Within MACE-MPA-0 (machine-learned potential), SnO2 in P6422 is found to have a formation energy from the elements of -1.44 eV per atom. In experiments on SnO2 (tetragonal, P42/mnm), the formation enthalpy is -581 kJ/mol (293 K).
Within optB86b-vdW, MnCdPI in Cm (remark: doubtful: it includes the strain energy of another functional's geometry) is found to have a formation energy from the elements of -0.14 eV per atom.
Within SevenNet-0 (machine-learned potential), CoNi3Pt8 in Pm-3m is found to have a formation energy from the elements of 0.22 eV per atom.
InSc2N3 in I4/mmm was studied in PET-OMat-S (machine-learned potential), where its formation energy from the elements equals -1.19 eV per atom.
Within GGA-PBE, NiTi in P4/mmm is found to have a formation energy from the elements of -0.34 eV per atom. In experiments on NiTi (Pm-3m), the formation enthalpy is -62.19 kJ/mol, or -0.3223 eV/atom (solution calorimetry in liquid Al).
BiNaO3 in R3c was studied in r²SCAN, where its formation energy from the elements equals -1.23 eV per atom.
Within GGA-PBEsol, GaIn2BP4 in Pm is found to have a formation energy from the elements of -0.09 eV per atom.
Within GGA-PBE, SnSrHf2O6 in Pmm2 is found to have a formation energy from the elements of -2.88 eV per atom.
AlPdRhFe in Pmmm was studied in r²SCAN (remark: not the ground state; doubtful: it includes the strain energy of another functional's geometry), where its formation energy from the elements equals -0.57 eV per atom.
Co2FeAl3O8 in R-3m was studied in PBE+U, where its formation energy from the elements equals -2.56 eV per atom.
YKO2 in R-3m was studied in GGA-PBEsol (remark: doubtful: it includes the strain energy of another functional's geometry), where its formation energy from the elements equals -3.03 eV per atom.
Ni2FeB3 in C2/m was studied in MACE-MPA-0 (machine-learned potential), where its formation energy from the elements equals -0.26 eV per atom.
Within GGA-PBE, AgRh3B4 in Pmm2 is found to have a formation energy from the elements of 0.03 eV per atom.
Within optB88-vdW, PbMg4SiO8 in F-43m is found to have a formation energy from the elements of -2.63 eV per atom.
Within r²SCAN, Co2Ge in Pnma (remark: doubtful: it includes the strain energy of another functional's geometry) is found to have a formation energy from the elements of -0.02 eV per atom.
Within PET-OMAD-S (machine-learned potential), AlB2As3 in P3m1 (remark: doubtful: it includes the strain energy of another functional's geometry) is found to have a formation energy from the elements of 0.28 eV per atom.
Pd2GeSi in Pmc21 was studied in RPBE (remark: doubtful: it includes the strain energy of another functional's geometry), where its formation energy from the elements equals -0.41 eV per atom.
Cr3Zr7Dy3As3 in P-62m was studied in GGA-PBE, where its formation energy from the elements equals -0.28 eV per atom.
AlIn5As6 in Cm was studied in LAK (remark: doubtful: it includes the strain energy of another functional's geometry), where its formation energy from the elements equals -0.45 eV per atom.
Within LDA, Ti4Nb2CN in P-3m1 is found to have a formation energy from the elements of -0.78 eV per atom.
Within revPBE, AlLuO3 in P63/mmc is found to have a formation energy from the elements of -3.10 eV per atom.
B2 RuNb in Pm-3m was studied in PBE+rVV10L (remark: doubtful: it includes the strain energy of another functional's geometry), where its formation energy from the elements equals -0.12 eV per atom.
NbHfCaLiO6 in F-43m was studied in MACE-MPA-0 (machine-learned potential), where its formation energy from the elements equals -2.95 eV per atom.
Within PBE+U, NiV2O3F6 in Cc is found to have a formation energy from the elements of -2.53 eV per atom.